Crystal; Space group; Method; Result; measured
trigonal Li2ThN2; P-3m1, trigonal; r2SCAN; formation energy -1.2 eV per atom; -
tetragonal CaMn2Ge2; I4/mmm, tetragonal; r2SCAN; volume 19 Å³ per atom; volume 18.92 Å³/atom (diffraction)
orthorhombic V3Si2O8; Cmce, orthorhombic; HSE06; computed least direct gap 1.77 eV; -
FeGa3; P42/mnm; r2SCAN; "density 7.08 g/cm³; energy above competing phases -18 meV/atom; cohesive energy 3.40 eV/atom"; -
Y2AuSn; Amm2; r2SCAN; volume 26 Å³ per atom; -
tetragonal Sr2CuO4; I4/mmm, tetragonal; r2SCAN; magnetic moment 0.0 μB per atom; -
orthorhombic Y3IrO; Cmcm, orthorhombic; r2SCAN; formation energy -1.7 eV per atom; -
tetragonal BaCdPF; P4/nmm, tetragonal; HSE06; computed least direct gap 1.87 eV; -
cubic Cr3Ge; Pm-3n, cubic; PBEsol; magnetic moment 0.0 μB per atom; -
tetragonal Nb5Se2; I4/mmm, tetragonal; optB86b-vdW; "exfoliation energy 33.6 meV/Å²; depth of a free layer's highest filled level below the vacuum's 4.22 eV; net moment of a free layer 0 μB per nm²; computed excess of a free layer's band gap over the crystal's 0.00 eV; step in the vacuum level across a free layer 0.00 eV"; -
CuAl2-type FeGe2; -; r2SCAN+DMFT at 600 K with a fixed double counting; "magnetic ions' share of the states at the poorer edge of the gap by DMFT, taken as 0 if there is no gap or a wide band sets it 0.00 %; mean lasting moment of the Fe atoms by DMFT 0.92 μB"; -
hexagonal Fe3Ni13; P-6m2, hexagonal; r2SCAN; magnetic moment 1.1 μB per atom; -
orthorhombic Fe3Ni3Pt2; Pmmm, orthorhombic; r2SCAN; "largest atomic moment 3.28 μB; magnetisation 1.47 T; size of the spin polarisation at Fermi level 42 %; lead of parallel spins over the best other order 62 meV per magnetic atom"; -
rhombohedral Zr5Ga2C3(01-15) surface; R-3m, rhombohedral; r2SCAN; surface energy 2.0 J/m²; -
V4Mo3Al; R3m; r2SCAN; "shear modulus 73 GPa; Young's modulus 194 GPa"; -
tetragonal CuZn2AlTe4; I-42m, tetragonal; r2SCAN; formation energy -0.5 eV per atom; -